Calculated properties

Task: estimate the PBE result for SrPbZr₂O₆ (Pmm2) (uniaxial strain ε = -2.4% along [010]) (remark: doubtful).
Answer: direction-averaged hole mass mh (harmonic mean) 1.964 m₀

Q: What does SevenNet-l3i5 (machine-learned potential) give for BaBiSe₂Br (I4mm) (remark: doubtful: it relaxed to a cell whose proportions differ from the given one's by over 8%)?
A: The volume is 42 Å³/atom.

Task: estimate the PBEsol result for K2ThF6 (P-62m).
Answer: volume 16 Å³/atom

Task: estimate the PBEsol result for smithsonite (ZnCO₃) (R3̄c) (+1.6% (0001) biaxial strain, out-of-plane dimension fixed).
Answer: electron effective mass 0.64 m₀

Q: What does SevenNet-0+D3(BJ) (machine-learned potential) give for LiBiO₃ (R3̄)?
A: The bulk modulus K is 71 GPa.

Q: What does GW (G0W0@PBE) give for InAl3PAs3 (Pm) (-2.4% uniaxial strain along [001])?
A: The calculated direct band gap is 1.858 eV.

Q: What does PET-OMat-S (machine-learned potential) give for MnCr₂O₄ (I4₁md) (+1.5% equibiaxial strain in (100)) (remark: doubtful)?
A: The elastic strain energy is 4.707 meV/atom and the mean in-plane stress (negative in compression) is 4.300 GPa.

Q: What does PBE give for Al₃PAsSb (Cm)?
A: The average distance from the Al site to its 4 nearest neighbors is 2.521 angstrom.

Task: estimate the GW (G0W0@PBEsol) result for CdSe (F-43m) (on the lattice of CdS).
Answer: calculated E_gap 1.5 eV
In the lab, unstrained CdSe (zincblende, F-43m) shows a band gap of 1.7 eV (300 K).

Task: estimate the r2SCAN result for CuAc₄HgGe₂ (R3̄m).
Answer: density of states within about 0.2 eV of the Fermi energy 0.876 states/eV per atom

Task: estimate the PBE result for Pb₃HgMgTe₅ (R3m) (at 4 gigapascals).
Answer: volume 30 Å³/atom

Task: estimate the LDA result for In₄AlP₂Sb₃ (R3m) (+0.75% equibiaxial strain in (0001)).
Answer: calculated E_gap 0.0 eV

Task: estimate the PBE+SOC result for cubic CsPbBr3 (Pm-3m) (+0.75% shear strain between [001] and [110]) (remark: doubtful: the differences between the cells may be largely numerical noise or rounding).
Answer: direction-averaged hole mass mh (harmonic mean) 0.121 m₀
In the lab, unstrained CsPbBr3 (Pnma) shows a hole mass of 0.24 m_e (single crystal, angle-resolved photoelectron spectroscopy).

Task: estimate the PET-OMat-S (machine-learned potential) result for Cu₂Se (Pn3̄m) (at 1.5 gigapascals).
Answer: volume 23 Å³/atom
In the lab, Cu2Se (F-43m) at ambient pressure shows a volume of 16.60 Å³/atom (diffraction).

Task: estimate the PBEsol result for InGaAsSb (Pmm2) (-1.6% equibiaxial strain in (100)).
Answer: volume 28 Å³/atom

Task: estimate the PBEsol result for NaBaNbBiO₆ (F4̄3m) (at 12 gigapascals).
Answer: volume 14 Å³/atom

Q: What does PBEsol give for L10 NiPt?
A: The E_f is -0.1 eV atom⁻¹.
When Pt0.5Ni0.5 (alloy, Fm-3m) is measured, the formation enthalpy is -0.09601 eV/atom (298 K, solid solution, from solid Pt and Ni).

Q: What does PBE give for a freestanding sheet of Al₄N₃Cl₃ (with the lattice vectors of Ga₄N₃Cl₃) (remark: doubtful)?
A: The ionisation energy is 6.7 eV.

Task: estimate the PBEsol result for ordered ZnTe₀.₇₅S₀.₂₅ (P4̄3m) (-2.4% (001) biaxial strain, out-of-plane dimension fixed) (remark: doubtful).
Answer: static relative permittivity 11

Q: What does PET-MAD-S 1.6 (machine-learned potential) give for HfZrTiN₃ (P3m1) (remark: without LO-TO splitting)?
A: The highest Γ-point phonon frequency is 540 cm-1.

Task: estimate the PBE result for In2TeS (Fmmm) (+2% biaxial strain in the (100) plane).
Answer: volume 32 Å³/atom

Task: estimate the PET-MAD-S 1.6 (machine-learned potential) result for TiMoGeSi₃ (C2) (-2.25% equibiaxial strain in (001)).
Answer: volume 13 Å³/atom

Task: estimate the HSE06@PBE result for YGaAl₂N₄ (P4̄2m) (uniaxial strain ε = -1% along [001]).
Answer: calculated E_gap 3.1 eV

Task: estimate the PBEsol result for Mg₁₄CuCoO₁₆ (P4/mmm) (-4.5% (001) biaxial strain, out-of-plane dimension fixed) (remark: doubtful: a reported test of magnetic order or of stability may not show what is said of it).
Answer: magnetization M 0.1 μ_B/atom

Q: What does PET-OMat-S (machine-learned potential) give for wurtzite InN (P6₃mc) (-1.2% equibiaxial strain in (0001)) (remark: without LO-TO splitting)?
A: The highest Γ-point phonon frequency is 547 cm-1.
Measurements on InN (F-43m) find a highest zone-centre phonon of 457 cm⁻¹ (film, Raman scattering).

Task: estimate the PBEsol result for Cs₄HfSnCl₁₂ (R3̄m) (+1.5% equibiaxial strain in (101̄0)).
Answer: volume 31 Å³/atom

Task: estimate the PBE+D3(BJ) result for 1T-HfS₂ (P3̄m1) (+1% (0001) biaxial strain, out-of-plane dimension fixed).
Answer: calculated direct band gap 1.788 eV

Task: estimate the r2SCAN result for a freestanding sheet of GaSe (ε_biax = +2% in plane).
Answer: elastic strain energy 7.005 meV/atom and average in-plane stress (tensile positive) 1.861 N/m

Q: What does PBE give for CoFe₃B₄ (Pm)?
A: The E_f is -0.4 eV atom⁻¹.

Task: estimate the rev-vdW-DF2 result for TaW2MoSe8 (Pmm2).
Answer: volume 21 Å³/atom

Q: What does PBE give for In₆P₅As (C222) (-1.6% equibiaxial strain in (001))?
A: The lattice parameter along the a axis is 5.900 angstrom, the cell parameter along the b axis is 17.70 angstrom, the cell length c is 6.097 angstrom, the D_calc is 4.793 g/cm3, the mean NN distance is 2.576 angstrom and the shortest In–X distance (X in the first shell) is 2.569 angstrom.

Task: estimate the MACE-MPA-0+D3(BJ) (machine-learned potential) result for Ga₂AlSbAs₂ (Imm2).
Answer: E_f -0.2 eV atom⁻¹